formula; space group; case; theory; remark; result; expt.
CrO6ScSr3; R-3c; Ba dopant on a Sr site (BaSr), doped with 8.33% barium; HSE; not the ground state; "computed widest gap near the Fermi level 4.059 eV; computed gap between filled and empty levels 4.059 eV; net spin moment of the cell 12 μB; largest spin moment on one atom 2.559 μB"; -
lanthanum sesquiselenide; P2_1/m; As dopant on a Se site (AsSe) (4-fold site), 1 out of 24; TASK; -; "computed widest gap near the Fermi level 1.067 eV; computed gap between filled and empty levels 1.067 eV"; undoped La2Se3 (I-43d): band gap = 2.3 eV
ordered In0.25Ga0.5Al0.25As; I-42m; Ge dopant on a Ga site (GeGa), 1 out of 10; HSE; -; "computed widest gap near the Fermi level 1.020 eV; computed gap between filled and empty levels 0.000 eV"; -
Sb2Se2Te; R3m; -; DD-PBE0; -; "computed widest gap near the Fermi level 0.571 eV; computed gap between filled and empty levels 0.571 eV"; -
CdHg2S6Zn3; P3m1; neutral Hg vacancy defect (VHg) (site 1 of 2), cell size N_atoms = 48; GGA-PBEsol; -; "computed widest gap near the Fermi level 0.770 eV; computed gap between filled and empty levels 0.000 eV"; -
Ag3PSe4; Pmn2_1; vanadium dopant on an Ag site (site 1 of 2), doped with 8.33% vanadium; r²SCAN; -; "computed widest gap near the Fermi level 0.550 eV; computed gap between filled and empty levels 0.550 eV"; -
SSeSn; P6_3mc; Cl dopant on a S site (ClS), 1 out of 8; HLE17; -; "computed widest gap near the Fermi level 1.009 eV; computed gap between filled and empty levels 0.000 eV"; SSeSn (alloy, P-3m1): band gap = 1.59 eV (nanostructure, diffuse reflectance)
GaIn2N6Sc3; Amm2; -; HSE; -; "computed widest gap near the Fermi level 2.007 eV; computed gap between filled and empty levels 2.007 eV"; -
Al5As7Ga2; Imm2; neutral O at an interstitial site (O(i)), cell size N_atoms = 28; HISS; -; "computed widest gap near the Fermi level 2.325 eV; computed gap between filled and empty levels 2.325 eV"; -
Al3As7Ga4; C2; neutral Ga vacancy defect (VGa) (site 1 of 2), cell size N_atoms = 28; LDA; doubtful: the moment doesn't fit the electron count, so bands are partly filled on this k-mesh; "computed widest gap near the Fermi level 0.747 eV; computed gap between filled and empty levels 0.000 eV"; -
Pb2SnSe2Te; P3m1; neutral Se-on-Te antisite, 24-atom cell; HSE; -; "computed widest gap near the Fermi level 0.538 eV; computed gap between filled and empty levels 0.538 eV"; -
InN8Sc4Y3; Cm; -; HSE; -; "computed widest gap near the Fermi level 1.453 eV; computed gap between filled and empty levels 1.453 eV"; -
F6InNaTi; P312; -; r²SCAN; -; "computed widest gap near the Fermi level 2.631 eV; computed gap between filled and empty levels 2.631 eV"; -
MgCd3Se2Te2; P3m1; neutral Te interstitial, 48-atom cell; HSE; -; "computed widest gap near the Fermi level 1.279 eV; computed gap between filled and empty levels 1.279 eV"; -
benitoite-type BaO9Si4; -; Bi dopant on a Si site (BiSi) (6-fold site), 1 out of 8; HSE; -; "computed widest gap near the Fermi level 3.744 eV; computed gap between filled and empty levels 1.252 eV; net spin moment of the cell 1 μB; largest spin moment on one atom 0.249 μB"; -
AlIn3N6Sc2; P2/m; -; r²SCAN; -; "computed widest gap near the Fermi level 1.439 eV; computed gap between filled and empty levels 1.439 eV"; -
AgF4Na; I4/mcm; neutral O at an interstitial site (O(i)), cell size N_atoms = 24; DD-PBE0; doubtful; computed widest gap near the Fermi level 4.755 eV; -
NpO2; Fm-3m; Ta substituting for Np, 1 in 8; B3PW91; doubtful; "computed widest gap near the Fermi level 1.683 eV; computed gap between filled and empty levels 0.000 eV"; NpO2 (Fm-3m): optical gap = 2.85 eV (give or take 0.1, at room temperature, by optical absorption, on an epitaxial film)
SO3; P21/c; -; LDA; -; "computed widest gap near the Fermi level 5.636 eV; computed gap between filled and empty levels 5.636 eV"; -
stannite-type Cu2HgS4Sn; -; As dopant on a Cu site (AsCu), 1 out of 8; HSE; -; "computed widest gap near the Fermi level 0.897 eV; computed gap between filled and empty levels 0.897 eV"; undoped Cu2HgS4Sn (I-42m): optical gap = 0.9 eV (at an unstated temperature)
W3MoSe2Te6; P-6m2; neutral Se-on-Te antisite (site 1 of 3), 36-atom cell; HISS+SOC; -; "computed widest gap near the Fermi level 0.392 eV; computed gap between filled and empty levels 0.392 eV"; -
CdZn6Te7; R3m; neutral Te vacancy (site 5 of 7), 42-atom cell; mBEEF; -; "computed widest gap near the Fermi level 1.382 eV; computed gap between filled and empty levels 1.382 eV"; -
As5Ga6P; Pm; -; SCAN; -; "computed widest gap near the Fermi level 1.008 eV; computed gap between filled and empty levels 1.008 eV"; -
MgO; Fm-3m; Co substituting for Mg, 1 in 27; LDA+U; doubtful: the run may have ended in a false, metastable or unconverged electronic or spin state; "computed widest gap near the Fermi level 3.105 eV; computed gap between filled and empty levels 0.000 eV"; undoped MgO (rocksalt, Fm-3m): band gap = 7.5 eV (direct)
ordered GaP0.875As0.125; Fmm2; -; r²SCAN+D3(BJ); -; "computed widest gap near the Fermi level 1.776 eV; computed gap between filled and empty levels 1.776 eV"; -
Nb4Pt5Sn5; P1; Ni dopant on a Pt site (NiPt) (7-fold site), 1 out of 10; DSH; -; "computed widest gap near the Fermi level 0.985 eV; computed gap between filled and empty levels 0.985 eV"; -
AlAuS2; P2/c; neutral Al vacancy defect (VAl), cell size N_atoms = 32; r²SCAN; doubtful: the moment doesn't fit the electron count, so bands are partly filled on this k-mesh; "computed widest gap near the Fermi level 1.175 eV; computed gap between filled and empty levels 0.000 eV"; -
bandylite (BClCuH4O4); -; neutral Cl-on-Cu antisite (ClCu), cell size N_atoms = 44; HSE; -; "computed widest gap near the Fermi level 1.792 eV; largest spin moment on one atom 0.812 μB"; -
Ge2As2Te5; P-3m1; Pd substituting for Ge, 12.5% Pd; optB88-vdW; -; "computed widest gap near the Fermi level 0.211 eV; computed gap between filled and empty levels 0.000 eV"; -
CdHgMgS3; P3m1; Ga dopant on a Hg site (GaHg) (site 2 of 2), 1 out of 6; GGA-PBEsol; doubtful: the moment doesn't fit the electron count, so bands are partly filled on this k-mesh; "computed widest gap near the Fermi level 0.329 eV; computed gap between filled and empty levels 0.000 eV"; -
Mg2PbS4Sn; P2/m; neutral native Sn interstitial (Sn(i)), cell size N_atoms = 32; HSE; -; "computed widest gap near the Fermi level 0.616 eV; computed gap between filled and empty levels 0.616 eV"; -
Mg3Cd2HgTe6; P3m1; neutral Cd-on-Hg antisite, 48-atom cell; RS-DDH; -; "computed widest gap near the Fermi level 1.620 eV; computed gap between filled and empty levels 1.620 eV"; -